Task: estimate the PBEsol result for Hf substituting for Nb in Li2NbBiO6 [R3] (1 in 4).
Answer: theoretical largest energy gap near the Fermi level 1.585 eV and theoretical ε(lowest unoccupied) − ε(highest occupied) 0.000 eV

Task: estimate the PBEsol+D3(BJ) result for N substituting for C (next to 3 Si and 1 Sn) in SnSiC2 [P3m1] (1 in 16).
Answer: theoretical largest energy gap near the Fermi level 0.331 eV and theoretical ε(lowest unoccupied) − ε(highest occupied) 0.000 eV

Q: What does PBEsol give for hexagonal TiSiC2 [P6_3mc, #186]?
A: The theoretical largest energy gap near the Fermi level is 0.969 eV and the theoretical ε(lowest unoccupied) − ε(highest occupied) is 0.969 eV.

Task: estimate the HSEsol result for Al_Hf (site 1 of 2) in orthorhombic Hf3SnO8 [Immm, #71] (sublattice concentration 1/6).
Answer: theoretical largest energy gap near the Fermi level 3.532 eV, theoretical ε(lowest unoccupied) − ε(highest occupied) 0.411 eV, net spin magnetization integrated over the cell 0.998 μB and maximum atom-resolved spin moment 0.253 μB

Task: estimate the LDA result for Nb_Ti in tetragonal hafnium titanate [P-42_1m, #113] (sublattice concentration 1/4).
Answer: theoretical largest energy gap near the Fermi level 2.538 eV and theoretical ε(lowest unoccupied) − ε(highest occupied) 0.000 eV
Experiment gives HfTiO4 (orthorhombic, Pbcn) an optical gap of 3.42 eV (film, annealed, indirect allowed transition, XPS Hf:Ti 0.38:0.62, optical absorption).

Task: estimate the PBEsol result for orthorhombic SiGeO4 [Cmmm, #65] (biaxially strained by -2.25% in the (001) plane (tetragonal {001})).
Answer: theoretical largest energy gap near the Fermi level 3.371 eV and theoretical ε(lowest unoccupied) − ε(highest occupied) 3.371 eV

Q: What does HSE06@PBE give for In_Ga[0] (site 2 of 3) in trigonal InGa3Al2N6 [P3m1, #156] (36-atom supercell)?
A: The theoretical largest energy gap near the Fermi level is 2.026 eV and the theoretical ε(lowest unoccupied) − ε(highest occupied) is 2.026 eV.

Q: What does PBEsol+D3(BJ) give for AlAs [Cmc21] (under -1% of biaxial strain in the (10-10) plane)?
A: The theoretical largest energy gap near the Fermi level is 1.521 eV and the theoretical ε(lowest unoccupied) − ε(highest occupied) is 1.521 eV.
When unstrained AlAs (zinc blende, F-43m) is measured, the band gap is 2.1 eV (photoresponse of surface barrier contact).